When W2SeTe3 (P3m1) ((0001) biaxial strain, ε = +1.2%) is calculated with LDA, the computed electronic band gap is 0.60 eV. When GeSiC2 (R3m) ((11-20) biaxial strain, ε = +1%) is calculated with GFN1-xTB (tight binding), the atomic volume is 12.0 Å³ per atom. We ran GGA-PBEsol on NbTi3Se8 (P-4m2) (at 1 gigapascals) and found that its magnetic moment is 0.09 Bohr magnetons per atom. When AgZr2 (I4/mmm) (with the lattice vectors of CuZr2) is calculated with LDA, the lowest zone-centre optic mode frequency (negative when imaginary) is 151.6 cm^-1. We ran EAM (force field) on Fe5Pt2Ni4Ag (Pmm2) (remark: without LO-TO splitting) and found that its highest optical phonon frequency at Γ is 280 cm^-1. When MgBeSe2 (P6_3mc) is calculated with GGA-PBE, the calculated density is 3.616 g/cm³, the mean nearest-neighbor separation is 2.330 Å, the cell length a is 3.926 Å, the cell parameter along the c axis is 13.16 Å and the average distance from the Be site to its 4 nearest neighbors is 2.332 Å. When C15 HfNi2 (Fd-3m) is calculated with GGA-PBEsol, the atomic volume is 13.3 Å³ per atom. When it is measured, the volume is 13.72 Å³/atom (diffraction). When rock-salt KCl is calculated with MS2, the computed lowest direct band-gap energy E_dir is 5.670 eV. Experimentally, it has a band gap of 8.5 eV (NaCl structure, approximate value). When AgCu3O2 (R-3m) is calculated with AM05, the elastic Debye temperature θ_D is 158.5 K. When WMo3SeTe7 (P3m1) (uniaxial strain ∥ [11-20]: -3%) is calculated with rev-vdW-DF2 (remark: doubtful), the strain energy is 9.705 meV/atom. When CsGa7 (R-3m) (+2% uniaxial strain along [0001]) is calculated with WC, the average DOS within approximately ±0.4 eV of the Fermi level is 0.210 states/eV per atom. When PbHgSSe (P3m1) is calculated with GGA-PBE, the computed electronic band gap is 0.29 eV. When CsRbLu2Se4 (P1) is calculated with LDA (remark: doubtful), the electron band mass is 0.46 m₀. We ran r²SCAN on TiSi2O6 (C2/c) (remark: doubtful) and found that its electron band mass is 7.84 m₀. When YSc2P3 (P4/mmm) is calculated with HSE, the computed electronic band gap is 0.00 eV. We ran LDA on ZrTiSn2S8 (P2/m) ((001) plane strained biaxially by +1.6%, remaining dimensions unchanged) and found that its average DOS within approximately ±0.4 eV of the Fermi level is 0.215 states/eV per atom. When PbCdO2 (C2/m) is calculated with rev-vdW-DF2, the average distance from the Pb site to its 4 nearest neighbors is 2.448 Å. When SiSn (R-3m) is calculated with LDA, the atomic volume is 26.3 Å³ per atom. When InGa5Sc2N8 (P-42m) (-2% uniaxial strain along [001]) is calculated with PET-OMAD-S (machine-learned potential), the atomic volume is 12.5 Å³ per atom. When diamond cubic Sn is calculated with LDA, the average DOS within approximately ±0.2 eV of the Fermi level is 0.054 states/eV per atom. We ran HSE on AlGa3N4 (P-43m) (on the lattice of Sc3AlN4) and found that its computed electronic band gap is 2.16 eV. Experiment gives Al0.25Ga0.75N (alloy, amorphous) an optical gap of 4.1 eV (film, from transmission cutoff near 300 nm, UV-visible transmission). When Ti2PtNiSi4 (Pm) (+1% biaxial strain in the (001) plane, other dimensions held) is calculated with GGA-PBEsol, the average DOS within approximately ±0.2 eV of the Fermi level is 0.318 states/eV per atom. When TiVMoN3 (P3m1) (at 4.5 gigapascals) is calculated with GGA-PBE, the dilatation ΔV/V is -1.413 %. We ran GGA-PBE on a freestanding sheet of Hf2Se3S and found that its ionization potential is 5.66 eV.